Computed values

Calculations on cubic Al2O7Zr2 (Fd-3m) with DFT-r2SCAN yield a calculated band gap of 0.1 eV.

Calculations on monoclinic Cu2HgS2SeSiTe (Cm) (-1.5% [100] uniaxial strain) with mTASK yield a calculated band gap of 0.8 eV.

Calculations on Sr2Si3Al5 (P-4m2) with WC yield a calculated band gap of 0.0 eV.

With DFT-HSE06, we obtain for orthorhombic BaCdGa3 (F222) a calculated band gap of 0.0 eV.

With DFT-HSE06, we obtain for orthorhombic AlNbO4 (aluminum niobate) (Pnc2) (+0.8% [100] uniaxial strain) a calculated band gap of 4.7 eV.

Calculations on tetragonal As2HfRh2Zr (P-4m2) with BEEF-vdW yield a calculated band gap of 0.7 eV.

Calculations on monoclinic Cl6Hg2Mg (C2/m) with HSE06+D3(BJ) yield a calculated band gap of 3.6 eV.

Calculations on tetragonal CsK2NbO4 (I-4) with HISS+SOC yield a calculated band gap of 5.6 eV.

With DFT-PBEsol, we obtain for Pb4Cu2SeTe5 (P3m1) a calculated band gap of 0.0 eV.

Calculations on trigonal Ag2Al6Cu (P-3m1) with DFT-HSE06 yield a calculated band gap of 0.0 eV.

Calculations on trigonal AlAs3GaIn (P3m1) (+3% [0001] uniaxial strain) with DFT (LDA) yield a calculated band gap of 0.0 eV.

With GW (G0W0 from r2SCAN), we obtain for 2H-tungsten ditelluride a calculated band gap of 1.2 eV. Measurements on WTe2 (6-layer polytype, Pmn21) find a band gap of 0.03 eV (film, doped, 2 layers, 10 K, ARPES).

Calculations on orthorhombic BrCaCsI3K (Imm2) with DFT-HSE06 yield a calculated band gap of 4.7 eV.

With TASK, we obtain for trigonal MgSe3TeZn3 (P3m1) (under biaxial strain of -0.5% in the (11-20) plane) a calculated band gap of 1.9 eV.

Calculations on monoclinic Hg3Se4Te2Zn3 (Cm) (under 2 GPa pressure) with DFT-PBEsol yield a calculated band gap of 0.0 eV.

With CAM-B3LYP, we obtain for Rb2SeO2F4 (I4/mmm) a calculated band gap of 8.4 eV.

Calculations on CsRbLiRhBr6 (P3m1) with DFT-PBEsol yield a calculated band gap of 1.4 eV.

With GW (G0W0 from r2SCAN), we obtain for rhombohedral CdMn2O6Ti (R3) a calculated band gap of 2.3 eV.

With DFT-HSE06, we obtain for orthorhombic Hf2N2S (Immm) a calculated band gap of 3.2 eV.

Calculations on TiTaNbIr (F-43m) with TASK yield a calculated band gap of 0.0 eV.

Calculations on tetragonal N5Nb4 (I4/m) (ε = +1.5% along [100], all other strain components zero) with r2SCAN+SOC yield a calculated band gap of 0.0 eV.

With r2SCAN+rVV10, we obtain for monoclinic HfS2Se2Zr (C2/m) a calculated band gap of 0.8 eV.

With revPBE0, we obtain for wurtzite magnesium telluride (applied [11-20]–[1-100] shear of +3%) a calculated band gap of 4.0 eV. In experiments on unstrained MgTe (β, wurtzite, P63mc), the band gap is 3.49 eV (direct).

Calculations on hexagonal GdHS (P6_3/mmc) with DFT-HSE06 yield a calculated band gap of 2.5 eV.

With DD-r2SCANH, we obtain for BeC2 (P42/mnm) a calculated band gap of 3.0 eV.

With DFT-HSE06, we obtain for monoclinic Cs2H2SSe (Pm) a calculated band gap of 3.9 eV.

With DFT-HSE06, we obtain for cubic AlIrV6 (Pm-3) a calculated band gap of 0.0 eV.

Calculations on cubic Mg3O4Sr (Pm-3m) with DFT-HSE06 yield a calculated band gap of 3.8 eV.

Calculations on orthorhombic Mg5S3SeTe (Imm2) with CAM-B3LYP yield a calculated band gap of 5.3 eV.

With DFT-HSE06, we obtain for orthorhombic PbS2Sn (Pmc2_1) a calculated band gap of 1.3 eV. When PbS2Sn (Pnma) is measured, the optical gap is 1.05 eV.

With AK13, we obtain for tetragonal AlCa3FO4 (I4/mcm) a calculated band gap of 6.0 eV.

Calculations on α-Cs3Sb2Cl9 (P-3m1) with DD-r2SCANH yield a calculated band gap of 4.1 eV. Measurements on it find an optical gap of 2.86 eV (295 K, UV-vis absorption).